* HfSnSi4Ge6 (C222, orthorhombic): DFT-LDA volume per atom 23 Å3/atom
* disilicon dinitride oxide (Si2N2O) (Cmc2_1, orthorhombic), (010) in-plane biaxial strain of +2.4%: DFT (PBEsol) ε(0) 6; vs lab value: unstrained Si2N2O (Cmc21): static permittivity = 4.8 (ceramic, at 10 GHz)
* Zr3GeO8 (Immm), +2% uniaxial strain along [010]: rigid-ion Morse (force field) volume per atom 12 Å3/atom; vs lab value: unstrained Zr3GeO8 (I-42m): volume = 10.91 Å³/atom (diffraction)
* Ni5Ga3 (Cmmm, orthorhombic): DFT (PBEsol) DOS within ~0.2 eV of E_F 0.471 states/eV per atom
* Pt4GeSi3 (Pmc2_1, orthorhombic): DFT (PBE) (remark: doubtful: the average over energy may be far from the value at the Fermi level itself, and can even change the other way) DOS within ~0.4 eV of E_F 0.264 states/eV per atom
* In2SeS, 2D sheet: DFT (PBE) computed smallest direct gap 1.641 eV
* HfNb2TiSi8 (Cm, monoclinic): r2SCAN meta-GGA avg. NN distance at the Nb site (10 neighbors) 2.716 Å
* PdAu4 (C2/m, monoclinic), (010) in-plane biaxial strain of +3%: DFT (PBEsol) cell parameter a 9.714 Å, lattice parameter b 2.791 Å, c-axis lattice parameter 7.163 Å, mass density 17.72 g/cc, average distance from each atom to its closest neighbor 2.791 Å, minimum first-shell coordination distance d_min of Pd 2.791 Å